Simulation summary

r²SCAN gives IrCo<sub>3</sub> in #221 (remark: doubtful) a V/N of 12.1 A^3/atom.
LDA predicts that GaAlP2 in R3m (-0.75% biaxial strain in the (11-20) plane) has a V/N of 19.7 A^3/atom.
PET-OMAD-S (machine-learned potential) predicts that rutile VO2 in P42/mnm has a V/N of 9.5 A^3/atom. In experiments on it, the volume is 9.77 Å³/atom (diffraction).
PBE predicts that ordered InP<sub>0.5</sub>Sb<sub>0.5</sub> in #156 has a V/N of 31.6 A^3/atom.